Calculated properties

Q: What does HSEsol give for TaTe$_4$ (P4/mcc)?
A: The computed bandgap energy is 0.00 eV.
As measured, it has a band gap of 0 eV (metallic, no gap).

Q: What does PET-OMat-S+D3(BJ) (machine-learned potential) give for Sn$_3$Ge$_3$Si$_6$N$_{16}$ (P1)?
A: The heat of formation is -0.59 eV per atom.

Q: What does PBE give for GeSi$_4$ (R$\bar{3}$m) (uniaxial ε_[1$\bar{1}$00] = +1.5%, ε$_⊥$ = 0)?
A: The average nearest-neighbour interatomic distance is 2.379 Å, the d$_{min}$(Ge–first shell) is 2.410 Å and the longest Ge bond length in the first coordination shell is 2.492 Å.

Q: What does r2SCAN give for ScInO$_3$ (R3c)?
A: The heat of formation is -2.84 eV per atom.

Q: What does MACE-MPA-0 (machine-learned potential) give for SiSn (Fm$\bar{3}$m) (+0.75% biaxial strain parallel to (001))?
A: The cell volume per atom is 22.5 A^3/atom.

Task: estimate the PBEsol result for ZrTiV2Co4Si4 (Pm) (+2% biaxial strain in the (001) plane, other dimensions held).
Answer: density of electronic states g(E) within roughly 0.4 eV on either side of the Fermi level 0.857 states/eV per atom

Task: estimate the r2SCAN result for CoSi$_2$ (I4/mmm).
Answer: heat of formation 0.02 eV per atom
In the lab, CoSi2 (Fm-3m) shows a formation enthalpy of -24.6 kcal/mol (298 K).

Q: What does PBEsol give for Rh$_2$CuAl$_5$ (Pm)?
A: The density of electronic states g(E) within roughly 0.2 eV on either side of the Fermi level is 0.279 states/eV per atom.

Q: What does PBEsol give for HfGeO$_4$ (P$\bar{4}$m2)?
A: The average electron effective mass is 0.23 mₑ.

Q: What does PBE give for PbSrSn$_2$O$_6$ (Pmm2)?
A: The lowest q = 0 optical phonon frequency ν$_{opt}$ (minus sign if imaginary) is 42.51 1/cm.

Task: estimate the LDA result for PbMn$_2$SeTe$_2$ (Imm2).
Answer: cell volume per atom 31.4 A^3/atom

Task: estimate the LDA result for Cs$_4$TlVP$_4$ (I222).
Answer: crystal density 4.679 g/cm^3, average nearest-neighbour interatomic distance 2.725 Å, lattice constant a 6.173 Å, b-axis length 7.560 Å, unit-cell parameter c 13.85 Å and mean bond length between the Tl site and its 4 nearest neighbours 2.584 Å

Task: estimate the PBE+U result for BaLa$_3$Cr$_4$O$_{12}$ (Pm).
Answer: largest on-site spin moment 2.860 μB

Q: What does PBE give for Cd$_4$SbB$_3$O$_{10}$ (Cm) (-3% biaxial (010) strain at constant perpendicular cell length)?
A: The average electron effective mass is 1.05 mₑ.

Task: estimate the PBEsol result for CoAgCuAl (I-4m2) (-1% biaxial strain in the (001) plane).
Answer: cell volume per atom 12.9 A^3/atom

Q: What does SCAN give for a 2D slab of AuCl (biaxial in-plane strain ε = -1%) (remark: doubtful: the differences between the cells may be largely numerical noise or rounding)?
A: The average electron effective mass is 3.04 mₑ.